Simulation summary

K2AsBr5 [C2], on the lattice of K2SbBr5 | r2SCAN+D3(BJ) | ε∞ (isotropic average): 2.793 | orientationally averaged refractive index in the long-wavelength limit: 1.671
Ta2Pd [I4/mcm] | optB86b-vdW | electronic density of states near the Fermi level (within about 0.2 eV): 0.981 states/eV per atom
KAg2YCl6 [R-3] | PET-MAD-S 1.6 (machine-learned potential) | ΔEf: -1.8 eV per atom
Cl₄OW [I4, No. 79], (001) in-plane biaxial strain of -0.5% | r2SCAN+rVV10 | volume per atom: 23 Å^3/atom; vs experimental value: unstrained Cl4OW (I4): volume = 23.94 Å³/atom (diffraction)
OZn [R3m, No. 160], +4.5% [0001] uniaxial strain, lateral dimensions fixed | DFT (r2SCAN) | strain energy per atom: 16.79 meV atom⁻¹ | σ_uniaxial (tensile > 0): 10.06 GPa
Ba₂Ga₂O₅ [C2/m, No. 12] | DFT (r2SCAN) | volume per atom: 15 Å^3/atom
MgZnGe2As4 [Pc] | SG4 | mh* (harmonic average over directions): 0.114 m_0 | excess enthalpy over a mechanical mixture of Pna21 ZnGeAs₂ and Pna21 MgGeAs₂: 7.925 meV atom⁻¹
BiCa₂Rb₂Sb [P4mm, No. 99] | DFT (r2SCAN) | lattice parameter along the a axis: 5.424 Å | lattice constant c: 8.577 Å | density: 3.829 g/cc | average nearest-neighbor distance: 3.377 Å | shortest bond length from Rb to its first coordination sphere: 3.759 Å | longest Rb bond length in the first coordination shell: 4.819 Å
Pb5Se4Te [C2/m] | DFT (LDA) | volume per atom: 28 Å^3/atom
Zn4SeS2Te [Pmm2] | r2SCAN+rVV10 | electron effective mass: 0.31 m_0
PtRb₂Se₂ [Immm, No. 71], (100) in-plane biaxial strain of +1.2% | B3LYP | theoretical band gap: 2.3 eV
CuLaY₂ [P4mm, No. 99] | hybrid DFT (HSE06) | volume per atom: 29 Å^3/atom
CaP₄Sr₂Zn₂ [C2/m, No. 12] | DFT-PBEsol | G_VRH: 38.56 GPa | modulus of elasticity (Hill average): 95.59 GPa | maximum zone-centre phonon frequency ω_max of the modelled cell: 394.7 cm-1 | excess enthalpy over a mechanical mixture of C2/m Sr₃Zn₂P₄ and C2/m Ca₃Zn₂P₄: -9.211 meV atom⁻¹ | Poisson's ratio νH in the Hill approximation: 0.239 | polycrystalline longitudinal elastic wave velocity vl: 5.247 km/s
As₄MgNa₂Rb₂Zn₃ [Fmm2, No. 42], at p = 4.5 GPa | hybrid DFT (HSE06) | volume per atom: 22 Å^3/atom
V2GeSi3 [Amm2] | DFT-PBEsol | electronic density of states near the Fermi level (within about 0.2 eV): 0.414 states/eV per atom | G_VRH: 132.9 GPa | modulus of elasticity (Hill average): 318.1 GPa | polarization-averaged intraband plasma energy: 4.685 eV | directionally averaged resistivity–mean free path product: 11.93 10⁻¹⁶ Ω m² | Poisson's ratio νH in the Hill approximation: 0.197
zinc-blende GaAs [F-43m], +2% biaxial strain in the (110) plane | SevenNet-0+D3(BJ) (machine-learned potential) | strain energy per atom: 6.132 meV atom⁻¹ | avg. in-plane stress (+ = tension): 2.123 GPa
Ac₃Cs₂KTe₆ [C2/m, No. 12] | DFT-PBEsol | static dielectric constant κ: 13
AuCuGa2O4 [P-6m2], at 8 GPa | DD-r2SCANH | theoretical band gap: 1.9 eV
CdPt₂Rh [C2/m, No. 12] | PBEsol+DMFT | highest long-lived on-site d-electron moment in the paramagnetic (PM) phase: 0.144 μB | largest instantaneous d-shell moment m_inst: 1.254 μB | quasiparticle mass renormalization: 1.121
Ba₂H₂Se [I4/mmm, No. 139] | DFT-PBEsol | frequency of the lowest Γ-point optical mode (negative values denote imaginary frequencies): 73.04 cm-1 | ε∞ (isotropic average): 5.452 | orientationally averaged refractive index in the long-wavelength limit: 2.335 | birefringence n∥ − n⊥ relative to the optic axis: 0.001
CW₂ [I4/mcm, No. 140] | hybrid DFT (HSE06) | electronic density of states near the Fermi level (within about 0.2 eV): 0.357 states/eV per atom
CdGeNa₂S₄ [I4̄, No. 82] | AM05 | electron effective mass: 0.32 m_0
HfFeNiSi2 [I-4m2], -1.6% uniaxial strain along [001] | DFT-PBEsol | volume per atom: 13 Å^3/atom
Ba4N2HCl [R-3m] | DFT-PBEsol | electron effective mass: 0.72 m_0